Calculated properties

Compound, Space group, Case, Functional, Remark, Result, lab value
MgCa₃LiB₃N₆, "R-3m, no. 166", ε_biax = +1.2% in the (0001) plane, HSE06, -, theoretical minimum vertical band gap 3.743 eV, -
Fe2H3P3O9, P63/m, -, PBE, not the ground state, maximum local spin moment 3.796 Bohr magnetons, -
Bi₂SSeTe, "R3m, no. 160", ε_biax = -0.5% in the (0001) plane, PBE+D3(BJ), -, theoretical minimum vertical band gap 0.240 eV, -
LiAgO, "P4/mmm, no. 123", at 2.5 GPa, PET-OMat-S (machine-learned potential), -, cell volume per atom 11.9 Å³ per atom, -
WMoS2Se2, Pm, -, SevenNet-l3i5+D3(BJ) (machine-learned potential), without LO-TO splitting, ω_max(Γ) 416 cm⁻¹, -
AlTlRb₆O₆, "Cm, no. 8", -, SevenNet-l3i5 (machine-learned potential), -, softest optical mode frequency at q = 0 (negative if unstable) 20.14 cm⁻¹, -
AlYLa₂O₆, "Pm, no. 6", -, MS2, -, average electron effective mass 0.55 m0, -
gallium selenide, "I4/mcm, no. 140", under uniaxial strain of -2.4% in the [110] direction, MACE-MPA-0 (machine-learned potential), -, cell volume per atom 23.9 Å³ per atom, unstrained GaSe (P63/mmc): volume 24.13 Å³/atom (diffraction)